DFT results

compound	symmetry	system	functional	remark	theoretical smallest direct gap [eV]	expt.
Pb5BeS3Se3	P3m1	-	HSE06	-	1.783	-
β-tridymite silica	-	+3.6% shear deformation between [1-100] and [0001]	DSH	-	10.54	unstrained SiO2 (P42/mnm): optical gap 8.75 eV (single crystal, 290 K, optical absorption threshold)
oxygen	C2/c, no. 15	-	r2SCAN+D3(BJ)	doubtful: it relaxed to a cell whose proportions differ from the given one's by over 8%	0.721	-
Pb$_{4}$Sn$_{2}$Se$_{5}$Te	P3m1, no. 156	-	LDA	doubtful: the gap is so narrow that the bands may be crossed or inverted	0.043	-